crystal & space group & case & functional & result & measured \\
\hline
InGaAlP3 & Cm & -0.8% (100) biaxial strain & r²SCAN & conduction-band effective mass 0.35 m0 & - \\
PbSi4C5 & P3m1 & - & HSE06@PBE & calculated direct gap E_g,dir 1.807 eV & - \\
MnIrGa2 & P4/mmm & - & PET-OMat-S (machine-learned potential) & atomic volume 14.1 Å³ per atom & - \\
2H-gallium monophosphide & - & +2% (10-10) biaxial strain & r²SCAN & atomic volume 21.2 Å³ per atom & unstrained GaP (F-43m): volume = 20.24 Å³/atom (diffraction) \\